First-principles data

With PBEsol, we obtain for Ba1 Sn2 Te4 Tl2 [C2/m, no. 12] (uniaxial strain ε = -3% along [010]) (remark: doubtful: the gap is so narrow that the bands may be crossed or inverted) a calculated smallest direct gap of 0.641 eV.
As measured, Ga2O3 (C2/m) has a band gap of 4.9 eV (bulk). With HSE06, we obtain for Ga2O3 [Pbcn] a calculated band gap of 4.3 eV.
With EAM (force field), we obtain for Cu5 Mo1 [Cmmm, no. 65] (fixed MoNi5 cell) (remark: without LO-TO splitting) a highest zone-center phonon frequency of 316 cm-1.
With HSE06, we obtain for Hg1 Mg2 Te5 Zn2 [R3m, no. 160] (0.5 GPa) a volume of 32 Å³/atom.
With HSE06, we obtain for B6 Ta2 W1 [R-3m, no. 166] (remark: doubtful: the cell and its end members may not have kept one structure) an energy of mixing from TaB2 and WB2 in the P6/mmm structure of 2.758 meV/atom.
Calculations on Ga1 In1 N4 Sc2 [P2/m, no. 10] with HSE06 yield a volume of 11 Å³/atom.
Calculations on Al1 Li2 [C2/m, no. 12] with N12 yield a volume of 16 Å³/atom.
With r2SCAN+rVV10, we obtain for F3 Mo1 [R-3c, no. 167] (remark: not the ground state; doubtful: it relaxed to a cell whose proportions differ from the given one's by over 8%) a net magnetic moment of 0.8 μB/atom.
With r2SCAN+D3(BJ), we obtain for Ag1 Au1 Si1 Te4 Zn1 [I-4, no. 82] (remark: doubtful: it includes the strain energy of another functional's geometry) a formation energy of -0.1 eV/atom.
Experiment gives unstrained P1 Ta1 (I41md) a band gap of 0 eV (metallic, no gap). Calculations on P1 Ta1 [I41md, no. 109] (uniaxial strain ε = -2.4% along [001]) with r2SCAN yield a calculated band gap of 0.0 eV.
Calculations on Ba3 S4 Sn1 [Pmm2, no. 25] (6 GPa) with AM05 yield a volume of 26 Å³/atom.
Calculations on Cs2Mg2PSb [P4mm] with PBEsol yield a calculated smallest direct gap of 0.979 eV.
Calculations on Al1 In1 S1 Se5 Zn3 [R3, no. 146] with PBEsol yield a mean electronic relative permittivity of 7.134 and a long-wavelength refractive index (mean over directions) of 2.671.
When S1 Ti2 (Pnnm) is measured, the volume is 14.72 Å³/atom (diffraction). With LDA, we obtain for S1 Ti2 [P63/mmc, no. 194] a volume of 15 Å³/atom.
Calculations on Al4 Ga2 Sr1 [Cmmm, no. 65] with r2SCAN yield a formation energy of -0.2 eV/atom.
When MoSe2 (3-layer polytype, R3m) is measured, the optical gap is 1.4 eV (nanostructure, 2 layers, 4 K, photoluminescence). Calculations on 3R-MoSe2 [R3m, no. 160] (uniaxial [11-20] strain of +1.5%, laterally clamped) with LDA yield a calculated band gap of 0.8 eV.
With SCAN, we obtain for Al1 As1 B2 P2 [I-4m2, no. 119] a formation energy of -0.3 eV/atom.
Calculations on C1 Ti1 V1 [I41md, no. 109] with SevenNet-l3i5 (machine-learned potential) (remark: doubtful: it relaxed to a cell whose proportions differ from the given one's by over 8%) yield a formation energy of -0.6 eV/atom.
With rVV10, we obtain for Hf1 S4 Zr1 [C2/c, no. 15] (remark: without LO-TO splitting) a highest zone-center phonon frequency of 317 cm-1.
Calculations on Ba3 S1 Se2 [Immm, no. 71] with DSH yield a calculated band gap of 3.5 eV.
With r2SCAN, we obtain for Al1 Cu1 S1 Se1 [Cc, no. 9] a volume of 20 Å³/atom.
With r2SCAN, we obtain for Cu1 Y1 Zn1 [Cmcm, no. 63] a density of 6.543 g/cm³, a mean distance to the nearest neighbour of 2.698 Å, a lattice constant a of 4.235 Å, a lattice constant b of 9.953 Å, a lattice constant c of 5.247 Å and a mean distance from the Cu site to its 11 nearest neighbours of 2.848 Å.
With PET-OMat-S (machine-learned potential), we obtain for Br6 Ca1 Pt1 [R-3, no. 148] (remark: without LO-TO splitting) a highest zone-center phonon frequency of 209 cm-1.
As measured, ZnO (P63mc) has a highest zone-centre phonon of 552 cm⁻¹ (the silent B1 mode, at 10 K, by inelastic neutron scattering, on a single crystal). With PET-OMAD-S (machine-learned potential), we obtain for wurtzite ZnO (ε_biax = -3% in the (10-10) plane) (remark: without LO-TO splitting) a highest zone-center phonon frequency of 531 cm-1.